DFT results

## BiFe3O6 [R-3, rhombohedral]
r2SCAN+U+rVV10 results
formation energy: -1.56 eV per atom

## RhOCl [P63mc, hexagonal]
DFT-r2SCAN results
density: 5.58 g/cm³
energy above competing phases: 283 meV/atom
cohesive energy: 3.80 eV/atom

## YMo4N5 [Pbcm, orthorhombic]
DFT-r2SCAN results
formation energy: -0.83 eV per atom

## CuHgPCl [C2/m, monoclinic]
r2SCAN+rVV10 results
volume: 22.7 Å³ per atom

## Co2VO4 [Cm, monoclinic]
r2SCAN+U results
density: 5.23 g/cm³
energy above competing phases: 54 meV/atom

## CsK2Si2NH4F20 [P21, monoclinic], start: r²SCAN
derived from DFT (r2SCAN) results
band gap of the r2SCAN run from which G0W0 starts: 4.46 eV

## YTiNb [P21/m, monoclinic]
DFT-r2SCAN results
volume: 22.7 Å³ per atom

## LiCo2Rh [Pm, monoclinic]
DFT-r2SCAN results
formation energy: -0.05 eV per atom

## Cr2Cu5Ga3 [P4/nmm, tetragonal]
DFT-r2SCAN results
density: 8.08 g/cm³
cohesive energy: 3.57 eV/atom
states at Fermi level: 0.283 per eV per atom

## Ga2RuO5 [R-3m, rhombohedral]
DFT-r2SCAN results
volume: 11.4 Å³ per atom

## Lu(BH4)3 [Fm-3c]
DFT-r2SCAN results
computed band gap: 5.14 eV

## ScInN [P4/nmm]
DFT-r2SCAN results
density: 5.69 g/cm³
energy above competing phases: 221 meV/atom
cohesive energy: 4.97 eV/atom
states at Fermi level: 0.23 per eV per atom

## MnTi2O6 [I41/amd, tetragonal]
DFT-HSE06 results
remark: the magnetic order is undecided
largest atomic moment: 2.60 μB
magnetisation: 0.00 T
lead of parallel spins over the best other order: 0.0 meV per magnetic atom

## tetrairon mononitride (Fe4N) [Cmce, orthorhombic]
DFT-PBEsol results
volume: 10.0 Å³ per atom
experiment: Fe4N (P-43m): volume 10.89 Å³/atom (diffraction)

## ErYO2(SeO4) [I41/a, tetragonal]
PET-OMat, harmonic, on a structure that the potential relaxed and DFT didn't results
lowest optical phonon at Γ (negative if imaginary) by a learned potential: 44 cm⁻¹
highest phonon at Γ without the LO shift by a learned potential: 852 cm⁻¹
lowest phonon among the waves that double the cell (negative if imaginary) by a learned potential: 27 cm⁻¹
most imaginary phonon (negative, or 0 if there is none) by a learned potential: 0 cm⁻¹
top of the phonon spectrum by a learned potential: 852 cm⁻¹
mean phonon frequency by a learned potential: 352 cm⁻¹

## CuIn3Si2 [P-1, triclinic]
DFT-r2SCAN results
density: 5.90 g/cm³
energy above competing phases: 66 meV/atom
cohesive energy: 3.38 eV/atom
states at Fermi level: 0.24 per eV per atom

## Ti3W5Ru2 [P4/mmm], (112) surface
DFT-r2SCAN results
surface energy: 3.37 J/m²

## TiTa2O6 [C2/m, monoclinic]
r2SCAN+U results
net magnetic moment: 0.00 μB per atom

## MnRu2Se5 [P21, monoclinic]
r2SCAN+rVV10 results
volume: 19.1 Å³ per atom

## SiS2 [P21/c]
vdW-DF-cx results
formation energy: -0.67 eV per atom
experiment: SiS2 (Ibam): formation enthalpy -250.6 kJ/mol, or -0.8658 eV/atom (298 K)

## LuZrCN [R3m, rhombohedral]
DFT-HSE06 results
computed band gap: 0.00 eV

## Cs2RbFeBr5F [Cm, monoclinic]
r2SCAN+U results
formation energy: -1.75 eV per atom

## rock salt stannous selenide [Fm-3m, cubic]
vdW-DF3-opt2 results
volume: 27.2 Å³ per atom
experiment: volume 27.27 Å³/atom (diffraction)

## NbSi4N7 [F-43m, cubic]
DFT-r2SCAN results
formation energy: -1.03 eV per atom

## Sr6BiFe(BO3)6 [R-3, rhombohedral]
r2SCAN+U results
formation energy: -2.88 eV per atom

## Cs6K2AuTl11 [R-3c, rhombohedral]
DFT-HSE06 results
computed least direct gap: 0.75 eV

## Sr2LaAlO5 [P21/c, monoclinic]
DFT-r2SCAN results
volume: 15.2 Å³ per atom

## calcium dicarbide (CaC2) [C2/m, monoclinic], (10-1) facet
DFT-r2SCAN results
surface energy: 0.73 J/m²

## MgMn3Al2Ge2 [P-4m2, tetragonal]
DFT-r2SCAN results
bulk modulus: 71 GPa

## silver hexachlororhenate(IV) (Ag2ReCl6) [P-31m, trigonal]
DFT-r2SCAN results
formation energy: -0.76 eV per atom

## alpha′-digallium trisulfide [Cc, monoclinic]
derived from r2SCAN and from the RPA on formation and cohesion (on r2SCAN's orbitals) results
excess of the RPA's formation energy over the functional's: -0.04 eV per atom

## YCo2Cu [R-3m, rhombohedral]
DFT-PBEsol results
density: 7.91 g/cm³
energy above competing phases: 10 meV/atom
states at Fermi level: 0.76 per eV per atom